Formula & Space group & System & Theory & Volume per atom [Å^3/atom] & experimental value \\
\hline
O1-nickel dioxide & - & - & r²SCAN+rVV10 & 9.6 & - \\
EuHg & #221 & initialized in the CsCl-type phase & DFT (r2SCAN) & 28.7 & volume 29.21 Å³/atom (diffraction) \\
Zr3Ti2Si3 & Cmcm & -0.5% biaxial strain in the (100) plane & DFT (r2SCAN) & 17.8 & - \\
Sc8Fe3RuPd4 & I4/mmm & - & PET-OMat-S (machine-learned potential) & 16.8 & - \\